{"formula": "In2Al2SbAs3", "sg": "P3m1, No. 156", "xc": "r2SCANh", "calculated band gap E_g [eV]": 0.98}
{"formula": "Ba4TeSI2", "sg": "Imma, No. 74", "xc": "DFT (r2SCAN)", "calculated band gap E_g [eV]": 0.00}
{"formula": "Hf2N2Se", "sg": "P63/mmc", "xc": "DD-PBE0", "calculated band gap E_g [eV]": 1.22}
{"formula": "Pb2SeTe", "sg": "Pmn21, No. 31", "xc": "GW (G0W0 from HSE06)", "calculated band gap E_g [eV]": 0.99, "experimental value": "PbSe0.5Te0.5 (alloy, Fm-3m): band gap 0.3 eV (300 K, optical gap)"}
{"formula": "ZrCuAl", "sg": "Imma, No. 74", "xc": "HISS", "calculated band gap E_g [eV]": 0.00}
{"formula": "Mo3Ir", "sg": "Pm-3n", "xc": "M06-SX", "calculated band gap E_g [eV]": 0.00, "experimental value": "band gap 0 eV (a metal, no gap)"}
{"formula": "Cs4RbAgO2Se", "sg": "P4/mmm, No. 123", "xc": "optB88-vdW", "calculated band gap E_g [eV]": 1.12}
{"formula": "Pb3Zn2S2Te3", "sg": "Imm2, No. 44", "case": "fixed Cd3Zn2S2Te3 cell", "xc": "HISS", "calculated band gap E_g [eV]": 0.45}